Computed values

With PBEsol, for the best-conducting or the mean polarisation, we obtain for MnP-type PdGe (space group Pnma) (wavelength: 633, thickness: 10) a lowest plasmon excitation energy (polarization-averaged or polarized along the best-conducting direction) of 17.39 eV.

Calculations on AgZn2InTe4 (space group Pmn21) with r2SCAN+rVV10 yield a magnetization M of 0.00 μB/atom.

With DFT (r2SCAN), we obtain for Ca(N₃)₂ (space group C2/c) a static dielectric constant of 7.0.

Calculations on LiScB₂C₂ (space group P6̄m2) with DFT (r2SCAN) yield a bulk resistivity at room temperature of 11.7 μΩ-cm.

With r2SCAN+rVV10, averaged at 300 K, we obtain for ThRhBi (space group F4̄3m) an avg. m_h* of 0.34 m_0.

Calculations on YRu₃B₂ (space group P6/mmm) with DFT (r2SCAN) yield an ω_log (r2SCAN) of 14.8 meV, a r2SCAN London penetration depth λ_L in the clean limit of 56 nm, a clean-limit coherence length (r2SCAN) of 100 nm, a Fermi-surface variation of the superconducting energy gap Δ calculated with r2SCAN of 110 % and a product λ⟨ω²⟩ of EPC constant and mean square phonon frequency of 394 meV².

With isotropic Eliashberg theory in PBEsol, we obtain for ordered Hf₀.₅Ti₀.₅N (space group R3̄m) a superconducting critical temperature T_c from the isotropic Eliashberg equations of 7.8 K.

With DFT (r2SCAN), we obtain for ordered Ba₀.₅Sr₀.₅HfO₃ (space group Cmcm) a static dielectric constant of 37.4.

With DFT (r2SCAN), we obtain for Mg3AuGa5 (space group P-62m) a cell volume per atom of 18.1 Å3/atom.

Calculations on HoAlGeO (space group P4/nmm) with DFT (r2SCAN) yield a cell volume per atom of 17.4 Å3/atom.

With r2SCAN+rVV10, we obtain for RbKNa (space group Imma) a magnetization M of 0.00 μB/atom.

Calculations on AgMo₆Se₈ (space group R3̄) with r2SCAN+rVV10 yield a cell volume per atom of 20.4 Å3/atom.

Calculations on α-PdCl₂ with r2SCAN+rVV10 yield a highest zone-centre vibrational wavenumber excluding the longitudinal-optical (LO) shift of 334 1/cm, a Raman shift of the most intense peak of 309 1/cm, an absolute Raman efficiency of the dominant line at wavenumbers greater than 50 cm⁻¹ of 4359.9 10⁻⁹ per cm and steradian, a Raman efficiency summed over all non-longitudinal modes above 50 cm⁻¹ of 8011.2 10⁻⁹ per cm and steradian and an area of the strongest Raman peak normalized to the total area above 50 cm⁻¹ (LO phonons omitted) of 54 %.

Calculations on MoReB (space group Fmmm) with DFT (r2SCAN) yield a magnetization M of 0.00 μB/atom.

With r2SCAN+rVV10, we obtain for ordered AlI₀.₅Br₀.₅ (space group Cm) a computed VBM–CBM gap of 0.52 eV.

With a learned potential, quasi-harmonic to first order, on a structure that the potential relaxed and DFT didn't, we obtain for Cs₂Mo₃As₃ (space group P6̄m2) a direction-averaged linear CTE at 300 K (MLIP) of 15.2 10⁻⁶/K, a mean linear thermal expansion coefficient from 300 to 1000 K predicted by a machine-learning potential of 15.5 10⁻⁶/K, an average Grüneisen parameter at 300 K from a machine-learning potential of 1.17, a MLIP-predicted isochoric thermal pressure coefficient at 300 K of 1.68 MPa/K, a lattice thermal expansion coefficient (1/a)(da/dT) at 300 K with an ML potential of 17.4 10⁻⁶/K and a linear thermal expansivity parallel to b at T = 300 K (machine-learned force field) of 17.4 10⁻⁶/K.

Calculations on AgZnF3 (space group Pm-3m) with hybrid DFT (HSE06) yield a computed VBM–CBM gap of 3.82 eV.

Calculations on LiZnI₆Br (space group P1) with hybrid DFT (HSE06) yield a computed lowest direct bandgap of 1.95 eV.

With DFT (r2SCAN), we obtain for Tl₂CuIn₃S₆ (space group R3m) a magnetization M of 0.00 μB/atom.

Calculations on AuCu3-type YPd₃ with DFT (PBE) yield a formation energy per atom of -0.86 eV atom⁻¹. Experimentally, YPd3 (Pm-3m) has a formation enthalpy of -316 kJ/mol (give or take 0.067, by direct synthesis calorimetry).

With an optimally tuned hybrid with spin-orbit coupling, we obtain for CdIn4I2Br4 (space group P4/mnc) a computed VBM–CBM gap of 2.16 eV.

Calculations on NaBiS₂ (space group R3̄m) with DFT (r2SCAN) yield a computed VBM–CBM gap of 1.82 eV. Experiment gives NaBiS2 (alloy, Fm-3m) a band gap of 1.4 eV (nanostructure, optical absorption).

With DFT (r2SCAN), we obtain for Tl2SiF6 (space group Fm-3m) (remark: without LO-TO splitting) a maximum zone-center phonon frequency (no LO-TO splitting) of 713 1/cm. Experimentally, it has a highest zone-centre phonon of 690 cm⁻¹ (powder, ATR infrared spectroscopy).

Calculations on K₂ZrMoO₆ (space group Fm3̄m) with DFT (r2SCAN) (remark: without LO-TO splitting) yield a maximum zone-center phonon frequency (no LO-TO splitting) of 882 1/cm.